{"formula": "SrAg3", "sg": "Pmmn", "xc": "MACE-MPA-0 (machine-learned potential)", "elastic Debye temperature θ_D [K]": 167.6}
{"formula": "Mg5CaSe6", "sg": "C2/m", "xc": "HSE06", "computed minimum direct band gap [eV]": 3.386}
{"formula": "CoPt2W", "sg": "Cmcm", "xc": "r2SCAN", "DOS within ~0.2 eV of E_F [states/eV per atom]": 0.905, "spin polarization P close to the Fermi level [%]": -15.99, "maximum atom-resolved spin moment [μB]": 1.573}
{"formula": "SnTeS4", "sg": "P-1", "case": "(100) plane strained biaxially by +1%, remaining dimensions unchanged", "xc": "rev-vdW-DF2", "computed minimum direct band gap [eV]": 0.832}
{"formula": "MgBaAsF", "sg": "P4/nmm", "xc": "GW (G₀W₀@r2SCAN)", "computed band gap [eV]": 2.64}
{"formula": "LaNi2In", "sg": "R-3m", "xc": "SevenNet-l3i5 (machine-learned potential)", "lowest q = 0 optical phonon frequency ν_opt (minus sign if imaginary) [cm⁻¹]": 78.68}
{"formula": "SiI3F", "sg": "Pnma", "case": "at 4.5 gigapascals", "xc": "r2SCAN+D3(BJ)", "V/N [Å^3/atom]": 29.2}
{"formula": "ThSi2-type YSi2", "sg": "I41/amd", "case": "+2.4% biaxial strain in the (001) plane", "xc": "r2SCAN", "cell length a [Å]": 4.072, "c [Å]": 13.94, "mass density [g cm⁻³]": 4.169, "mean nearest-neighbour (NN) spacing [Å]": 2.584, "minimum first-shell distance around Si [Å]": 2.335, "longest Si bond length in the first coordination shell [Å]": 2.342, "experiment": "unstrained YSi2 (alpha-ThSi2 type, I41/amd): a = 4.04, c = 13.42 Å; unstrained YSi2 (tetragonal, I41/amd): density 4.39 g/cm³ (theoretical density)"}
{"formula": "Cu2V3Ta", "sg": "C2/m", "xc": "r2SCAN", "V/N [Å^3/atom]": 13.6}
{"formula": "In2CF2", "sg": "R-3m", "xc": "SevenNet-l3i5+D3(BJ) (machine-learned potential)", "K_0 [GPa]": 62}
{"formula": "Pb2HfS4", "sg": "Pbam", "xc": "r2SCAN", "mass density [g cm⁻³]": 6.791, "mean nearest-neighbour (NN) spacing [Å]": 2.619, "cell length a [Å]": 7.419, "b-axis length [Å]": 12.35, "c [Å]": 3.848, "Pb-site bond length averaged over the 7 nearest neighbours [Å]": 3.085}
{"formula": "NiK3O2", "sg": "P42/mnm", "case": "biaxial ε_∥ = -2%, (110) plane", "xc": "PET-OMat-S (machine-learned potential)", "strain energy [meV/atom]": 3.699, "average in-plane normal stress (+ tensile, − compressive) [GPa]": -1.403}
{"formula": "TiWTe4", "sg": "Cmm2", "xc": "rev-vdW-DF2", "ΔE_f [eV atom⁻¹]": -0.28}
{"formula": "BiKCl6", "sg": "R-3m", "xc": "PET-OMat-S (machine-learned potential)", "ΔE_f [eV atom⁻¹]": -1.07}
{"formula": "ZnHg4SeTe4", "sg": "Cm", "xc": "PET-MAD-S 1.6 (machine-learned potential)", "lowest q = 0 optical phonon frequency ν_opt (minus sign if imaginary) [cm⁻¹]": 17.52}
{"formula": "Pd9Fe7", "sg": "I4/mmm", "case": "biaxial ε_∥ = -0.5%, (110) plane", "xc": "HSE06", "remark": "not the ground state", "magnetic moment [μB per atom]": 0.26}
{"formula": "ordered Sn0.5Si0.5O2", "sg": "Pmma", "xc": "rigid-ion Morse (force field)", "V/N [Å^3/atom]": 22.4}
{"formula": "BF2", "sg": "P42/mnm", "xc": "r2SCAN", "remark": "doubtful: it includes the strain energy of another functional's geometry", "ΔE relative to P21/c [meV/atom]": 1296}
{"formula": "Fe2CaB2", "sg": "I4/mmm", "xc": "PBEsol", "mass density [g cm⁻³]": 4.568, "mean nearest-neighbour (NN) spacing [Å]": 2.174, "cell length a [Å]": 3.592, "c [Å]": 9.769, "Ca-site bond length averaged over the 16 nearest neighbours [Å]": 3.033}
{"formula": "ZnAu4Zr2Y", "sg": "R-3m", "xc": "MACE-MPA-0 (machine-learned potential)", "C44 [GPa]": 24.20, "Poisson's ratio ν_H in the Hill approximation": 0.297, "speed of sound (longitudinal, polycrystalline) [km s⁻¹]": 3.143, "v_t (polycrystal) [km s⁻¹]": 1.689, "elastic Debye temperature θ_D [K]": 202.2}
{"formula": "AlSr2BaO4F", "sg": "I4/mcm", "case": "biaxial ε_∥ = -0.8%, (110) plane", "xc": "DD-PBE0", "computed band gap [eV]": 7.41}
{"formula": "Sb2Se2Te", "sg": "R-3m", "xc": "HSE06+D3", "V/N [Å^3/atom]": 28.7, "experiment": "Sb2Se2Te (R3m): volume 28.79 Å³/atom (diffraction)"}
{"formula": "A15 trivanadium silicide", "sg": "Pm-3n", "case": "uniaxially strained by -1% along [110]", "xc": "CHGNet 0.3.0 (machine-learned potential)", "strain energy [meV/atom]": 0.565, "uniaxial normal stress (compression negative) [GPa]": -1.438}
{"formula": "silicon tetrachloride", "sg": "I-43m", "case": "at 1 gigapascals", "xc": "DD-r2SCANH", "remark": "doubtful: the result may owe much to the strain of another method's geometry", "median optical transition energy E_med [eV]": 14.74}
{"formula": "rubidium uranate", "sg": "Cmmm", "xc": "MS-PBEl", "ΔE_f [eV atom⁻¹]": -2.52, "experiment": "Rb2UO4 (I4/mmm): formation enthalpy -1922.7 kJ/mol, or -2.8468 eV/atom (298.15 K, solution calorimetry)"}
{"formula": "BiSnAg4", "sg": "F-43m", "xc": "PBEsol", "V/N [Å^3/atom]": 20.4}
{"formula": "Au2Ni6La4SiGe7", "sg": "I-42m", "case": "biaxial ε_∥ = -1%, (001) plane", "xc": "r2SCAN", "cell length a [Å]": 5.936, "c [Å]": 20.01, "mass density [g cm⁻³]": 8.659, "mean nearest-neighbour (NN) spacing [Å]": 2.576, "minimum first-shell distance around Au [Å]": 2.548, "longest Au bond length in the first coordination shell [Å]": 2.549}
{"formula": "Ca2Cs2PAs", "sg": "P4mm", "xc": "PBEsol", "V/N [Å^3/atom]": 34.7}
{"formula": "BiScNa2Se2S2", "sg": "P2/m", "case": "biaxial ε_∥ = +1.5%, (001) plane", "xc": "LAK", "lowest photon energy hν with α ≥ 10 μm⁻¹ [eV]": 2.812, "reflectance at 589 nm [%]": 24.98, "589 nm refractive index": 2.999, "absorption index k at 589 nm": 0.000, "193 nm refractive index": 0.898, "absorption index k at 193 nm": 1.887}
{"formula": "bismuth telluride", "sg": "C2/m", "xc": "r2SCAN", "remark": "doubtful: it includes the strain energy of another functional's geometry", "ΔE_f [eV atom⁻¹]": -0.26, "experiment": "Bi2Te3 (hexagonal, R-3m): formation enthalpy -78.7 kJ/mol (298 K)"}
{"formula": "Bi4SSeTe4", "sg": "Cm", "xc": "LDA", "m_e* [m0]": 0.15}
{"formula": "GaSiO3", "sg": "P-31m", "case": "shear strain of +0.75% between the [1-100] and [0001] directions", "xc": "MACE-MPA-0 (machine-learned potential)", "strain energy [meV/atom]": 0.069, "τ [GPa]": 0.259}